At the TM level, HfNb2TiC4 (space group P2/m) shows a volume of 11.2 Å³ per atom.
At the HSE level, Lu1 Se4 Ta1 (space group #13) (under uniaxial strain of -3% in the [010] direction) shows a calculated smallest direct gap of 1.282 eV, an energy relative to the unstrained cell of 4.519 meV/atom and a uniaxial stress, positive in tension of -2.004 GPa.
At the r²SCAN level, Ba1 Cd2 Sb2 (space group #69) shows a density of states within about 0.4 eV of the Fermi level of 0.066 states/eV per atom and a highest zone-centre vibration of the computed cell of 146.3 cm⁻¹.
According to r²SCAN, thortveitite (scandium disilicate) (under uniaxial strain of -0.5% in the [001] direction) has a lattice constant a of 6.521 Å, a lattice constant b of 8.517 Å, a lattice constant c of 4.665 Å, a density of 3.392 g/cm³, a mean distance to the nearest neighbour of 1.708 Å and a shortest distance from Si to its first shell of neighbours of 1.610 Å. In the lab, Sc2Si2O7 (C2/m) shows a = 6.503, b = 8.498, c = 4.682 Å (structure refinement, on the paper's own axes). In the lab, unstrained Sc2Si2O7 (thortveitite, C2/m) shows a density of 3.3 g/cm³.
According to HSE, As4 Cu1 W1 Zn2 (space group #121) has a calculated band gap of 0.00 eV.
At the HSE level, B1 Hf1 Pt3 (space group #221) (with the lattice vectors of HfRh3B) shows a lowest optical phonon at the zone centre (negative if imaginary) of -101.1 cm⁻¹.
According to GFN1-xTB (tight binding), Bi3 Sb1 Se2 Te4 (space group #160) (under uniaxial strain of +0.75% in the [1-100] direction) has an energy relative to the unstrained cell of 0.221 meV/atom and a uniaxial stress, positive in tension of 0.331 GPa.
At the HSEsol level, Au2 Bi1 In1 (space group #6) (at 8 GPa) (remark: doubtful: it relaxed to a cell whose proportions differ from the given one's by over 8%) shows a density of states within about 0.2 eV of the Fermi level of 0.321 states/eV per atom and a mean Fermi velocity of 10.28 10⁵ m/s.
At the r²SCAN level, Al2 Li2 S1 Se3 (space group #5) shows an electron effective mass of 0.41 electron masses.
At the HSE level, Ac1 Rb1 Te2 (space group #194) shows a calculated band gap of 2.62 eV.
At the PET-OMAD-S (machine-learned potential) level, Ga1 Sr1 Y1 (space group #139) shows a volume of 31.1 Å³ per atom.
At the r²SCAN level, P2 Pt3 (space group #115) (with the lattice vectors of Rh3P2) shows a density of states within about 0.2 eV of the Fermi level of 0.508 states/eV per atom, a Drude plasma energy (mean over directions) of 4.252 eV, a Drude plasma energy (in the basal plane) of 4.423 eV, a Drude plasma energy (along c) of 3.888 eV, a resistivity times mean free path, ρλ (mean over directions) of 14.52 10⁻¹⁶ Ω m² and a resistivity times mean free path, ρλ (in the basal plane) of 13.98 10⁻¹⁶ Ω m².